Calculated properties

Formula	Space group	Case	observed	Method	Atomic volume [Å³ per atom]
FeLa2MgO6	C2/m, #12	-	-	PET-OMat-S (machine-learned potential)	12.3
CoFe4Pt3	P4/mmm, #123	-	-	EAM (force field)	12.4
Zr2TiMo9	Immm	-	-	HSE06	16.3
Ba2BiNbO6	R3, #146	-	-	rev-vdW-DF2	17.0
Hf2S2SeTe	Cm, #8	at 1 GPa	-	r2SCAN+D3(BJ)	24.6
CO2	P42/mnm, #136	at 0.5 GPa	CO2 (Pa-3) at ambient pressure: volume 14.82 Å³/atom (150 K, diffraction)	LDA	12.0
Sc3Fe2RuSi3	Amm2	-	-	PBEsol	14.4
Cu2MgS4Si	Pmn21, #31	-0.75% biaxial strain in the (100) plane	unstrained Cu2MgS4Si (Pmn21): volume 18.83 Å³/atom (293 K, diffraction)	PBEsol	18.2